- ordered Sn₀.₅Si₀.₅O₂ in P6₃mc: DFT-r2SCAN V/N 22.3 Å^3/atom
- Co₆HfTi₂Si₆ in Fmmm: DFT-PBEsol V/N 12.6 Å^3/atom
- In₆P₄SbAs in C222: SevenNet-0 (machine-learned potential) V/N 28.5 Å^3/atom
- LuPt₅P in P4/mmm: PET-MAD-S 1.6 (machine-learned potential) V/N 16.1 Å^3/atom
- cubic perovskite CsCdBr3 in Pm-3m: LAK V/N 35.1 Å^3/atom; vs expt.: volume 30.28 Å³/atom (diffraction)
- InSb₂Se₄ in C2/m: rev-vdW-DF2 V/N 26.4 Å^3/atom
- NdPtIn in P-62m: DFT-r2SCAN V/N 23.0 Å^3/atom
- TaMn₂Ge in Fm-3m: DFT-PBEsol V/N 12.7 Å^3/atom
- W4NbMoGe4Si8 in Amm2: DFT-PBEsol V/N 14.0 Å^3/atom
- CaPd₂Sn in P6₃/mmc: DFT-PBEsol V/N 20.1 Å^3/atom
- Rb5CuO2Te in P4/mmm: PBEsol+D3(BJ) V/N 30.4 Å^3/atom
- ordered Cd₁.₅Hg₂.₅BeSTe₄ in Pm: DFT-r2SCAN V/N 30.8 Å^3/atom
- Ga₃BP₂Sb₂ in Cm: DFT-PBEsol V/N 21.5 Å^3/atom
- Sr₂AgAl in P2₁/m: DFT (LDA) V/N 29.9 Å^3/atom
- Ti₂Ni₂Al in P4/mbm: DFT-PBEsol V/N 13.6 Å^3/atom
- TaNi2Al2Ge in I4/mmm: HSEsol V/N 13.0 Å^3/atom
- Nb₂TaMo₂W₄ in C2/m: DFT-PBEsol V/N 16.1 Å^3/atom
- YPd₂Sn in Fm-3m: DFT-r2SCAN V/N 19.2 Å^3/atom; vs expt.: volume 18.81 Å³/atom (diffraction)
- Ti4Rh4AsP3 in P-43m: vdW-DF3-opt2 V/N 15.9 Å^3/atom
- Mg4Hf2Zr2Cu3AgIn4 in Cmm2: PET-OMAD-S (machine-learned potential) V/N 18.8 Å^3/atom
- Sr3TaN3 in Cmcm: PET-MAD-S 1.6+D3(BJ) (machine-learned potential) V/N 19.5 Å^3/atom
- SnGeTe in P2₁/m: optB88-vdW V/N 33.5 Å^3/atom
- W4ZrTiMo2S16 in Amm2: GFN1-xTB (tight binding) (remark: doubtful: it relaxed to a cell whose proportions differ from the given one's by over 8%) V/N 17.4 Å^3/atom
- Mg4Pd5Cu in P4/mmm: DFT-PBEsol V/N 14.9 Å^3/atom
- TiCoSi in P-62m: DFT-r2SCAN V/N 12.7 Å^3/atom
- rhodium(III) oxide(II): DFT-r2SCAN V/N 10.1 Å^3/atom
- Pt3Ag2 in P-3m1: DFT-PBEsol V/N 15.5 Å^3/atom
- ordered MgGe₀.₅Si₀.₅N₂ in I-4: DFT-HSE06 V/N 11.1 Å^3/atom
- TiNb in P4/nmm: PET-OMat-S (machine-learned potential) V/N 17.8 Å^3/atom
- full-Heusler ZrNi₂Sn: DFT-PBEsol V/N 15.1 Å^3/atom; vs expt.: volume 15.38 Å³/atom (diffraction)
- YIr₃ in C2/m: PET-OMAD-S (machine-learned potential) V/N 17.2 Å^3/atom
- Ga₄NP₂Sb in Fmm2: DFT-PBEsol V/N 19.0 Å^3/atom